Computed values

| Formula | Method | Remark | Net moment [μB per atom] | measured |
|---|---|---|---|---|
| dolerophanite (copper oxysulfate) | r²SCAN+rVV10 | in its own antiferromagnetic order | 0.0 | CuS0.5O2.5 (alloy, C2/m): saturation moment per atom = 0.0575 μB (along b, 1.5 K, neutron diffraction) |